{"formula": "AsPS₃", "sg": "No. 12", "xc": "PBE+D3(BJ)", "V/N [A^3/atom]": 19.5}
{"formula": "GeTi3O8", "sg": "P-4m2", "xc": "PET-MAD-S 1.6 (machine-learned potential)", "V/N [A^3/atom]": 11.2}
{"formula": "WMoSe₆", "sg": "No. 51", "xc": "MACE-MPA-0+D3(BJ) (machine-learned potential)", "V/N [A^3/atom]": 32.6}
{"formula": "BaZnOSe", "sg": "Pm", "xc": "PET-MAD-S 1.6 (machine-learned potential)", "V/N [A^3/atom]": 22.4}
{"formula": "Mg₃SSe₂", "sg": "No. 119", "xc": "revPBE+D3(BJ)", "V/N [A^3/atom]": 24.9}
{"formula": "BaSe", "sg": "No. 194", "case": "P = 0.5 GPa, initial structure: wurtzite", "measured": "BaSe (Fm-3m) at ambient pressure: volume 35.94 Å³/atom (diffraction)", "xc": "PET-OMat-S (machine-learned potential)", "V/N [A^3/atom]": 44.6}
{"formula": "Zr₂AgC", "sg": "No. 194", "case": "(0001) biaxial strain, ε = -1%", "xc": "DFT-PBEsol", "V/N [A^3/atom]": 16.6}
{"formula": "ZnO", "sg": "P4/nmm", "measured": "ZnO (P63mc): volume 11.80 Å³/atom (diffraction)", "xc": "DFT (LDA)", "remark": "doubtful: it relaxed to a cell whose proportions differ from the given one's by over 8%", "V/N [A^3/atom]": 10.4}